{"formula": "Pb2STe", "sg": "P4/mmm", "xc": "DFT (PBE)", "volume [Å³/atom]": 31.6}
{"formula": "MnP-type nickel monosilicide", "sg": "Pnma, no. 62", "case": "+0.5% axial strain in the [010] direction", "xc": "DFT (PBEsol)", "volume [Å³/atom]": 11.8, "expt.": "unstrained NiSi (Pnma): volume = 12.10 Å³/atom (diffraction)"}
{"formula": "half-Heusler MnPdSb", "sg": "F-43m", "case": "spins ferromagnetic", "xc": "DFT (LDA)", "volume [Å³/atom]": 18.5, "expt.": "MnPdSb (F-43m): volume = 20.16 Å³/atom (diffraction)"}
{"formula": "rock-salt indium(III) arsenide", "xc": "DFT (PBEsol)", "volume [Å³/atom]": 22.5, "expt.": "InAs (F-43m): volume = 27.79 Å³/atom (diffraction)"}
{"formula": "BaSrHf2O6", "sg": "Cmmm, no. 65", "xc": "DFT (PBEsol)", "volume [Å³/atom]": 13.9}
{"formula": "NaCu4Se3", "sg": "P4/mmm, no. 123", "xc": "DFT (PBEsol)", "volume [Å³/atom]": 17.7}
{"formula": "NaInClI", "sg": "P4/mmm, no. 123", "xc": "DFT (PBEsol)", "volume [Å³/atom]": 33.0}
{"formula": "Mg4Se3Te", "sg": "Cm", "xc": "PET-MAD-S 1.6 (machine-learned potential)", "volume [Å³/atom]": 28.1}
{"formula": "ordered Sr0.5Ca0.5O", "sg": "R-3m, no. 166", "case": "at 6 GPa", "xc": "DFT (PBE)", "volume [Å³/atom]": 14.9}
{"formula": "ZnGaAlSe4", "sg": "I-4, no. 82", "case": "at 1 GPa", "xc": "DFT (PBEsol)", "volume [Å³/atom]": 23.0}
{"formula": "ordered Ge0.5Si0.5O2", "sg": "C2, no. 5", "xc": "optB88-vdW", "volume [Å³/atom]": 14.4}
{"formula": "PbTe", "sg": "Pm-3m", "xc": "r2SCAN+rVV10", "volume [Å³/atom]": 30.9, "expt.": "PbTe (Fm-3m): volume = 33.60 Å³/atom (diffraction)"}